First-principles data

crystal & space group & system & method & result & measured \\
\hline
CsCl-type AgLi & - & under uniaxial strain of -1% in the [110] direction & DFT (PBEsol) & volume per atom 15 Å3/atom & unstrained AgLi (Pm-3m): volume 15.90 Å³/atom (diffraction) \\
BiGaGe$_2$Te$_5$ & R3m & - & rev-vdW-DF2 & density of states within about 0.2 eV of the Fermi energy 0.315 states/eV per atom & - \\
Si3C2Ge & P3m1 & - & DFT-LDA & density of states within about 0.4 eV of the Fermi energy 0.213 states/eV per atom & - \\
gray As & R-3m & -2.4% uniaxial strain along [1-100] & PBE+D3(BJ) & lowest Γ-point phonon frequency excluding acoustic modes (imaginary reported as negative) 158.3 cm-1 & - \\
CdO$_6$Zn$_5$ & Cm & under uniaxial strain of +2% in the [100] direction & DFT (PBE) & length of lattice vector a 12.53 Å; b 3.316 Å; c 7.875 Å; volumetric mass density 5.620 g/cm3; average nearest-neighbor distance 2.017 Å; shortest O–X distance (X in the first shell) 1.976 Å & - \\
AsHLi$_4$ & I4$_1$/a & - & WC & calculated E$_{gap}$ 0.9 eV & - \\
N$_3$Ti$_2$Zr & P$\bar{3}$m1 & under uniaxial strain of +0.75% in the [0001] direction & PET-OMAD-S (machine-learned potential) & volume per atom 10 Å3/atom & - \\
aluminium phosphide & P$\bar{6}$m2 & - & DFT-LDA & density of states within about 0.2 eV of the Fermi energy 0.317 states/eV per atom; ⟨v$_F$⟩ 11.39 10⁵ m/s; total energy per atom referenced to the wurtzite (B4) structure 420.1 meV per atom & - \\
WMoO6 & P21 & +2.4% biaxial strain in the (001) plane & WC & volume per atom 14 Å3/atom & - \\
aluminum & - & face-centered cubic starting structure & PET-MAD-S 1.6 (machine-learned potential) & G$_{Hill}$ 31.26 GPa; Young's modulus (Voigt–Reuss–Hill average) 83.37 GPa; ΔE vs. HCP -48.13 meV per atom & shear modulus 25 GPa, Young's modulus 69 GPa (bulk) \\
NbO$_8$Ti$_2$V & Cm & - & DFT (PBEsol) & formation energy per atom -2.9 eV/atom & - \\
C$_3$NbTaTi & P3m1 & (10$\bar{1}$0) biaxial strain, ε$_∥$ = +2.25%, ε$_⊥$ = 0 & DFT-LDA & average nearest-neighbor distance 2.192 Å; shortest Ti–X distance (X in the first shell) 2.170 Å; distance from Ti to its farthest first-shell neighbor 2.223 Å & - \\
cubic argentous oxide & - & - & DFT (PBE) & lowest Γ-point phonon frequency excluding acoustic modes (imaginary reported as negative) 45.08 cm-1 & - \\
Mn2PtNi5 & Cmmm & +2% uniaxial strain along [100] & DFT (PBEsol) & density of states within about 0.2 eV of the Fermi energy 1.067 states/eV per atom; spin polarization near the Fermi level 10.49 %; largest local spin magnetic moment μ$_{spin}$ 3.180 Bohr magnetons; strain energy 2.445 meV per atom; longitudinal stress in uniaxial tension (+) or compression (−) 3.545 GPa & - \\
C$_2$S$_4$Zn & P2$_1$/c & under uniaxial strain of -1% in the [001] direction & r2SCAN+D3(BJ) & strain energy 0.182 meV per atom; longitudinal stress in uniaxial tension (+) or compression (−) -0.293 GPa & - \\
anti-K2NiF4-type OSb$_2$Sr$_4$ & - & - & LAK & calculated E$_{gap}$ 1.3 eV & - \\
GaIn$_5$N$_6$ & P3m1 & +2.4% strain along [0001], no Poisson relaxation & DFT (PBEsol) & average nearest-neighbor distance 2.116 Å; shortest N–X distance (X in the first shell) 1.952 Å; distance from N to its farthest first-shell neighbor 2.208 Å & - \\
cadmium(II) chloride & R$\bar{3}$m & +0.75% (0001) biaxial strain & r2SCAN meta-GGA & calculated E$_{gap}$ 4.0 eV & unstrained CdCl2 (R-3m): band gap 6.4 eV (single crystal, near-normal-incidence reflectance) \\
B2 RuSc & Pm$\bar{3}$m & +1.5% (001) biaxial strain & DFT (PBE) & volumetric mass density 7.172 g/cm3; average nearest-neighbor distance 2.801 Å; shortest Ru–X distance (X in the first shell) 2.801 Å; distance from Ru to its farthest first-shell neighbor 2.801 Å; out-of-plane strain normal to (001) -1.082 % & unstrained RuSc (B2, Pm-3m): density 7.4 g/cm³ \\
4H-Ge & P63/mmc & -1.5% biaxial strain in the (10-10) plane & PET-MAD-S 1.6 (machine-learned potential) & volume per atom 23 Å3/atom & unstrained Ge (Fd-3m): volume 22.63 Å³/atom (diffraction) \\
NaNbO$_2$S & P4/mmm & - & DFT (PBEsol) & calculated E$_{gap}$ 0.9 eV & - \\
BaHf$_2$O$_6$Sr & Pmm2 & - & PBE0@PBE & calculated E$_{gap}$ 6.1 eV & - \\
N$_4$Pd$_4$Sn & P$\bar{4}$3m & - & DFT (PBEsol) & formation energy per atom 1.0 eV/atom & - \\
C$_2$SiSn & P$\bar{4}$m2 & keeping the TiSiC$_2$ lattice & SevenNet-0 (machine-learned potential) & lowest Γ-point phonon frequency excluding acoustic modes (imaginary reported as negative) 240.4 cm-1 & - \\